Simulation summary

crystal & space group & case & functional & result & experiment \\
\hline
BaBiO2Cl & Cmcm & -1% biaxial strain in the (001) plane & HSEsol & calculated minimum vertical band gap 4.427 eV & unstrained BaBiO2Cl (Cmcm): band gap 3.71 eV (powder, UV-vis diffuse reflectance) \\
Ni$_{3}$TeO$_{6}$ & R3 & spins alternating (10-10) planes & HSE06 hybrid DFT & maximum spin magnetic moment on a single atom 1.735 Bohr magnetons & Ni3TeO6 (R3): ordered moment 1.93 μB (for Ni, taken as equal on the three Ni sites, at 1.5 K, by neutron diffraction, on a powder) \\